Simulation summary

Task: estimate the GGA-PBE result for Hf2 V1 Zr1 (space group #44) ((001) in-plane biaxial strain of -1%).
Answer: average volume per atom 20.4 Å³/atom

Q: What does DFT-LDA give for Al3 As4 In1 (space group #215)?
A: The average volume per atom is 23.8 Å³/atom.

Measurements on unstrained Ru (P63/mmc) find a volume of 13.57 Å³/atom (diffraction).
Q: What does EAM (force field) give for hcp Ru ((0001) in-plane biaxial strain of +2.25%)?
A: The average volume per atom is 14.2 Å³/atom.

Task: estimate the GGA-PBEsol result for Al6 Cu2 Ru1 (space group #69).
Answer: average volume per atom 16.1 Å³/atom

Task: estimate the GGA-PBEsol result for Ru1 Ta1 Zn2 (space group #225).
Answer: average volume per atom 14.1 Å³/atom

Experimentally, Au1 Sc1 Si1 (P-6m2) has a volume of 17.42 Å³/atom (diffraction).
Q: What does PET-MAD-S 1.6 (machine-learned potential) give for Au1 Sc1 Si1 (space group #187)?
A: The average volume per atom is 17.7 Å³/atom.

Q: What does SevenNet-0 (machine-learned potential) give for Pb2ZrSnO6 (space group P4/mmm)?
A: The average volume per atom is 14.5 Å³/atom.

Q: What does GGA-PBEsol give for Ti4CN3 (space group C2/m) (+1.6% uniaxial strain along [100])?
A: The average volume per atom is 9.5 Å³/atom.

When GaP (F-43m) is measured, the volume is 20.24 Å³/atom (diffraction).
Task: estimate the GFN1-xTB (tight binding) result for zinc-blende GaP (space group #216).
Answer: average volume per atom 22.5 Å³/atom

Q: What does MACE-MPA-0+D3(BJ) (machine-learned potential) give for Se10 Sn4 Zr1 (space group #164)?
A: The average volume per atom is 25.5 Å³/atom.

Q: What does PET-MAD-S 1.6 (machine-learned potential) give for Pb2STe (space group P3m1)?
A: The average volume per atom is 31.8 Å³/atom.

In the lab, unstrained CaZn2Sb2 (P-3m1) shows a volume of 25.50 Å³/atom (diffraction).
Q: What does PET-MAD-S 1.6 (machine-learned potential) give for CaZn2Sb2 (space group P-3m1) (-1.5% biaxial strain in the (0001) plane)?
A: The average volume per atom is 24.9 Å³/atom.

Q: What does EAM (force field) give for Al5 Cu2 Ni1 (space group #25) (remark: doubtful: it relaxed to a cell whose proportions differ from the given one's by over 8%)?
A: The average volume per atom is 14.9 Å³/atom.

Q: What does GGA-PBEsol give for orthorhombic Ba₂LaCu₃O₇ ((001) in-plane biaxial strain of -1.6%)?
A: The average volume per atom is 13.2 Å³/atom.

Q: What does GGA-PBE give for Hf3 O8 Zr1 (space group #115) ((001) in-plane biaxial strain of -2.4%)?
A: The average volume per atom is 10.9 Å³/atom.

Q: What does r²SCAN give for Cd2 Mg1 S4 Sn1 (space group #12) (under 12 GPa pressure)?
A: The average volume per atom is 18.3 Å³/atom.